α-LiFeO2-type LiInO2: theory against experiment

Lattice constant c
- expt.: 9.347 Å (tetragonal, α-LiFeO2 type, X-ray diffraction)
- expt.: 9.342 Å (single crystal, diffraction)
- calculated, DFT (PBEsol): 9.269 Å
- calculated, DFT (PBE): 9.517 Å
- calculated, DFT (r2SCAN): 9.291 Å

Band gap
- expt.: 4.0 eV (optical gap, from a Tauc plot, at an unstated temperature, by diffuse reflectance, on a powder)
- calculated, DFT (r2SCAN): 2.55 eV
- calculated, HSE06+D3: 3.62 eV
- calculated, rSCAN: 2.54 eV
- calculated, optB88-vdW: 1.85 eV
- calculated, G0W0 with spin-orbit coupling: 3.92 eV
- calculated, GW (G₀W₀@r2SCAN): 3.55 eV
- calculated, MS2: 2.11 eV
- calculated, PBE0: 4.11 eV
- calculated, DFT (PBEsol): 1.92 eV
- calculated, DFT (PBE): 1.83 eV
- calculated, DFT (LDA): 1.90 eV
- calculated, WC: 1.89 eV
- calculated, LDA+SOC: 1.89 eV
- calculated, rVV10: 1.90 eV

Lattice constant a
- expt.: 4.3 Å (tetragonal α-LiFeO2 structure)
- expt.: 4.316 Å (tetragonal, α-LiFeO2 type, X-ray diffraction)
- expt.: 4.312 Å (single crystal, diffraction)
- calculated, DFT (PBE): 4.375 Å
- calculated, DFT (r2SCAN): 4.333 Å
- calculated, DFT (PBEsol): 4.339 Å